DFT results

| formula | symmetry | method | remark | volume [Å³ per atom] | experiment |
|---|---|---|---|---|---|
| AgTe | Pnma, no. 62 | DFT (LDA) | it relaxed far from the starting structure | 24.5 | volume = 25.74 Å³/atom (diffraction) |